Simulation summary

- ScInSi2O7 (C2/c): AM05 hole mass (harmonic mean over directions) 2.721 m_e
- SrCo2P2 (I4/mmm): PBEsol net moment 0.13 μB per atom
- HfSiO4 (Cmmm), at 6 GPa: SCAN mean electron mass 0.56 electron masses
- B6Fe2MnNi3 (Amm2, no. 38): PBE net moment 0.22 μB per atom
- fcc Ca (Fm-3m, no. 225), at 1 gigapascals: PBE calculated band gap 0.00 eV [lab value: Ca (Fm-3m) at ambient pressure: band gap = 0 eV (a metal, no gap)]
- ordered Sn0.25Si0.25Ge0.5 (I-42d, no. 122): PBEsol lowest optical phonon at the zone centre (negative if imaginary) 61.69 cm⁻¹
- Al2OsRh (Fm-3m, no. 225): PBE density of states within about 0.2 eV of the Fermi level 0.320 states/eV per atom, mean Fermi velocity 7.974 10⁵ m/s, shear modulus (Hill average) 128.2 GPa, Young's modulus (Hill average) 322.0 GPa, elastic constant C11 378.6 GPa, elastic constant C12 140.9 GPa
- B20 CoGe (P213): MACE-MPA-0 (machine-learned potential) energy of formation -0.21 eV per atom
- TiS2 (Fm-3m): PBEsol volume 17.2 Å³ per atom [lab value: TiS2 (C2/m): volume = 39.12 Å³/atom (diffraction)]
- Ca6MnN5 (P6_3/mcm, no. 193), spins antiparallel between neighbouring (0001) planes: PBE net moment 0.00 μB per atom
- Na2Se5Si2 (Cmcm, no. 63), -0.75% isotropic strain within the (100) plane: PBEsol (remark: doubtful) mean electron mass 0.26 electron masses
- AlAs3Ga2 (P3m1, no. 156): GW (G₀W₀@PBE) calculated band gap 1.25 eV
- SnZr3S2Se6 (Pm): PBE+D3(BJ) volume 24.2 Å³ per atom
- Al2Ga3InN6 (Cm, no. 8), -1% isotropic strain within the (001) plane: mBJ calculated band gap 2.73 eV
- AlC2Hf (P4/mmm, no. 123): PBE density of states within about 0.2 eV of the Fermi level 0.602 states/eV per atom, mean Fermi velocity 4.348 10⁵ m/s
- zircon-type BO4Ta: LDA volume 8.7 Å³ per atom [lab value: volume = 8.82 Å³/atom (diffraction)]